DFT results

triclinic Ge2O7Tb2 (space group P1, #1) / HSE06 (remark: 4f levels left out) / calculated band gap: 5.61 eV
TlCl (space group Pnma) / r2SCAN+rVV10 / calculated band gap: 2.77 eV [measured: TlCl (Pm-3m): band gap 3.22 eV (indirect)]
rhombohedral AlCaMg3NO4 (space group R3m, #160) / HSE06 / calculated band gap: 4.06 eV
Ba2MgAl5Si2 (space group P-4m2) / r2SCAN / calculated band gap: 0.00 eV
CaPd5 (space group P6/mmm) / r2SCAN / calculated band gap: 0.00 eV
tetragonal CoLa2O4 (space group I4/mmm, #139) / HSE06 / calculated band gap: 3.39 eV
orthorhombic BiLuO4 (space group Cmmm, #65) / HSE06 / calculated band gap: 1.60 eV
D022-TiGa3 (space group I4/mmm) / r2SCAN / calculated band gap: 0.00 eV [measured: band gap 0 eV (tetragonal, a metal, no gap)]
tetragonal Ca11KSb6 (space group I4/mmm, #139) / HSE06 / calculated band gap: 0.27 eV
orthorhombic B4Mn2Sc (space group Immm, #71) / r2SCAN / calculated band gap: 0.00 eV
hexagonal Al4N12Y15 (space group P63/m, #176) / r2SCAN / calculated band gap: 0.00 eV
zinc-blende GaAs (space group F-43m) / DD-r2SCANH with spin-orbit coupling / calculated band gap: 1.24 eV [measured: band gap 1.42 eV (zincblende, 300 K, spectroscopic ellipsometry)]